We ran CHGNet 0.3.0 (machine-learned potential) on La2NiAlO6 (P4/mmm) and found that its average volume per atom is 11.3 A^3/atom.
When LiAlMn4Se8 (F-43m) is calculated with GGA-PBEsol (remark: not the ground state), the average volume per atom is 20.2 A^3/atom.
When carbon dioxide (C2221, No. 20) is calculated with r²SCAN, the average volume per atom is 7.8 A^3/atom. In the lab, CO2 (Pa-3) shows a volume of 14.82 Å³/atom (150 K, diffraction).
We ran LDA on famatinite-type Cu3AsSe4 (pressure: 1.5 GPa) and found that its average volume per atom is 20.0 A^3/atom.
We ran PET-OMat-S (machine-learned potential) on Zr5TiN6 (C2/m, No. 12) and found that its average volume per atom is 11.8 A^3/atom.
We ran MACE-MPA-0 (machine-learned potential) on MgHgSe2 (P4/mmm, No. 123) (pressure: 1.5 GPa) and found that its average volume per atom is 22.6 A^3/atom.
We ran PET-MAD-S 1.6 (machine-learned potential) on HfNbO4 (P-4m2, No. 115) (biaxially strained by -2% in the (001) plane) and found that its average volume per atom is 10.5 A^3/atom.
When FeCo3Pd2 (P3m1) is calculated with EAM (force field), the average volume per atom is 12.6 A^3/atom.
When AlB2N3 (Amm2, No. 38) is calculated with rev-vdW-DF2, the average volume per atom is 10.1 A^3/atom.
When V2Nb4C3 (P-3m1, No. 164) is calculated with r²SCAN, the average volume per atom is 13.2 A^3/atom.
We ran PBE+D3(BJ) on Si2CGe (P3m1, No. 156) and found that its average volume per atom is 15.1 A^3/atom.
When B2 MgAu (biaxially strained by +3% in the (111) plane) is calculated with r²SCAN, the average volume per atom is 18.2 A^3/atom. Experimentally, unstrained MgAu (Pm-3m) has a volume of 17.31 Å³/atom (diffraction).
We ran LDA on MgSc4CdAl2 (R-3m, No. 166) and found that its average volume per atom is 19.5 A^3/atom.
When ZrSnO4 (P-4m2) is calculated with GGA-PBEsol, the average volume per atom is 11.4 A^3/atom.
We ran GGA-PBE on TiW (P4/mmm) and found that its average volume per atom is 16.5 A^3/atom.
When SnWO5 (I4mm) is calculated with MACE-MPA-0 (machine-learned potential), the average volume per atom is 19.4 A^3/atom.
We ran CHGNet 0.3.0 (machine-learned potential) on Hf (P6/mmm) and found that its average volume per atom is 22.1 A^3/atom. In experiments on Hf (P63/mmc), the volume is 22.38 Å³/atom (diffraction).
When B2PN (P-4m2) (at 2 GPa) is calculated with GGA-PBEsol, the average volume per atom is 8.5 A^3/atom.
When MgZn3O4 (R3m) (-1% uniaxial strain along [1-100]) is calculated with MACE-MPA-0+D3(BJ) (machine-learned potential), the average volume per atom is 12.1 A^3/atom.
When Ta6AlSb (Pm-3, No. 200) is calculated with GGA-PBE, the average volume per atom is 18.1 A^3/atom.
We ran PBE+D3 on Ca2AsCl (P3m1, No. 156) (biaxially strained by +3% in the (0001) plane) and found that its average volume per atom is 30.9 A^3/atom.
We ran r²SCAN+rVV10 on Al2NP (P-4m2, No. 115) and found that its average volume per atom is 14.7 A^3/atom.
When RbLiF2 (C2/c, No. 15) is calculated with MACE-MPA-0 (machine-learned potential), the average volume per atom is 16.9 A^3/atom. Measurements on it find a volume of 15.92 Å³/atom (diffraction).
We ran PET-OMat-S (machine-learned potential) on Tl5Te3 (I4/mcm, No. 140) (biaxially strained by -2% in the (100) plane) and found that its average volume per atom is 32.8 A^3/atom. Experiment gives unstrained Tl5Te3 (I4/mcm) a volume of 31.37 Å³/atom (diffraction).
We ran GFN1-xTB (tight binding) on Sn2Si3Ge5 (Imm2, No. 44) and found that its average volume per atom is 24.7 A^3/atom.
When SnGe (F-43m, No. 216) is calculated with PET-OMAD-S (machine-learned potential), the average volume per atom is 28.5 A^3/atom.
When SnSi3 (P3m1, No. 156) is calculated with PET-MAD-S 1.6 (machine-learned potential), the average volume per atom is 23.6 A^3/atom.
We ran GGA-PBE on Na2PdC2 (P-3m1, No. 164) (biaxially strained by -2% in the (0001) plane) and found that its average volume per atom is 17.8 A^3/atom.
We ran PET-OMat-S (machine-learned potential) on PbGe3 (P-4m2, No. 115) and found that its average volume per atom is 28.5 A^3/atom.
We ran GGA-PBE on ScBi2FeO6 (R3) (+1% biaxial strain in the (0001) plane) and found that its average volume per atom is 13.8 A^3/atom.
When ZrMoO5 (Pm) (-1% biaxial strain in the (010) plane) is calculated with GGA-PBE, the average volume per atom is 13.8 A^3/atom.
We ran GGA-PBE on rock-salt YAs (Fm-3m) and found that its average volume per atom is 24.7 A^3/atom. Measurements on it find a volume of 24.21 Å³/atom (diffraction).